Crystal; Space group; System; Functional; Remark; Result; experiment
La4Bi3Te; #13; -; PBEsol; -; bulk modulus 55 GPa; -
Cr2Rh2CoNi; #6; -; PBEsol; -; "reflectance at 589 nm 73.26 %; refractive index at 589 nm 4.115; extinction coefficient at 589 nm 5.950; refractive index at 193 nm 0.907; extinction coefficient at 193 nm 2.362"; -
lanthanum yttrium oxide; #148; ordered, space group R-3, 50% unlike pairs; WC; doubtful: it includes the strain energy of another functional's geometry; formation energy -3.57 eV/atom; -
Pu2Pt2Pb; #127; -; HISS; -; net magnetic moment 2.08 μB/atom; -
Pb2CdBr6; #162; -; r2SCAN+rVV10; -; hole mass (harmonic mean over directions) 0.800 m_e; -
theta-aluminum oxide; -; +1.2% axial strain in the [100] direction; HSE06; -; "lattice constant a 11.94 Å; lattice constant b 2.901 Å; lattice constant c 5.596 Å; density 3.602 g/cm³; mean distance to the nearest neighbour 1.785 Å; shortest distance from O to its first shell of neighbours 1.753 Å"; "Al2O3 (C2/m): a = 11.86, c = 5.63 Å (powder, X-ray diffraction, on the paper's own axes); unstrained Al2O3 (θ, C2/m): density = 3600 kg/m³ (approximate value)"
Nb2S5; #62; -; BLYP; doubtful: it includes the strain energy of another functional's geometry; formation energy -0.81 eV/atom; -
Al3In3Se2S4; P1; -; SOGGA; -; volume 20.5 Å³/atom; -
C2H6Cl5TaTe; #36; +3.6% shear deformation between [010] and [001]; MACE-MPA-0+D3(BJ) (machine-learned potential); -; "energy relative to the unstrained cell 0.277 meV/atom; shear stress 0.125 GPa"; -
Mg3CdWO6; R3m; -; MS-B86bl; -; theoretical band gap 0.00 eV; -
AgAu2InSb2; #115; -; SevenNet-0 (machine-learned potential); doubtful: it relaxed to a cell whose proportions differ from the given one's by over 8%; volume 24.6 Å³/atom; -
C5H13Cl3N2Zn; #4; at 4 GPa; r2SCAN+D3(BJ); -; hole mass (harmonic mean over directions) 2.761 m_e; -
Ca5Cd4Al; #123; -; PBEsol; -; formation energy -0.33 eV/atom; -
TiSSe; #24; +1% axial strain in the [010] direction; GW (G₀W₀@PBE); -; theoretical smallest direct gap 2.651 eV; -
Co6AlGaSi4; #191; -; PBEsol; -; "elastic constant C33 364.9 GPa; elastic constant C44 104.1 GPa; largest spin moment on one atom 0.188 μB; Poisson's ratio (Hill average) 0.256; longitudinal speed of sound in a polycrystal 7.397 km/s; transverse speed of sound in a polycrystal 4.239 km/s"; -
MnV5B8; #5; biaxial ε_∥ = -1.5%, (100) plane; rVV10; -; net magnetic moment 0.00 μB/atom; -